First-principles data

Crystal & Space group & System & experiment & Functional & Remark & Result \\
\hline
tetragonal Na3SbS4 & P-421c & - & - & SCAN & - & ΔH_f -0.92 eV atom⁻¹ \\
K3Mo10O30 & C2/m & - & volume 14.08 Å³/atom (diffraction) & SCAN & - & volume per atom 14.1 Å³ per atom \\
orthorhombic CeTe3 & No. 63 & - & - & optB88-vdW & in its own antiferromagnetic order & magnetization M 0.00 Bohr magnetons per atom \\
Tm2S3 & Ia-3 & - & volume 24.35 Å³/atom (diffraction) & r²SCAN+D3 & - & volume per atom 24.0 Å³ per atom \\
beta-FeSi2 & - & - & band gap 0.85 eV (β, direct, approximate) & HSE06 hybrid DFT & - & calculated energy gap 1.65 eV \\
LuCo3 & R-3m & - & - & r²SCAN+D3 & - & magnetization M 1.05 Bohr magnetons per atom \\
jeppeite (K2Ti6O13) & C2/m & - & volume 12.73 Å³/atom (diffraction) & AM05 & - & volume per atom 12.6 Å³ per atom \\
cubic BAs & No. 216 & - & refractive index 3.29 (zincblende, 298 K) & revPBE & of the electrons alone, at long wavelengths & index of refraction 3.15; birefringence δ 0.000 \\
orthorhombic PbFeO(BO3) & No. 62 & - & - & r2SCAN meta-GGA & - & K_0 68 GPa \\
alpha-CeC2 & - & - & - & AM05 & - & magnetization M 0.00 Bohr magnetons per atom \\
Na2CdGe2S6 & Cc & - & - & MS2 & - & calculated energy gap 2.89 eV \\
cubic LiH & No. 225 & on the r2SCAN structure & - & DD-r²SCANH & - & calculated direct band gap 5.13 eV \\